Calculated properties

alpha-Sn (space group Fd-3m), +0.5% biaxial strain in the (111) plane by DFT (LDA) => V/N 34 Å³ per atom; vs expt.: unstrained Sn (Fd-3m): volume = 34.19 Å³/atom (diffraction)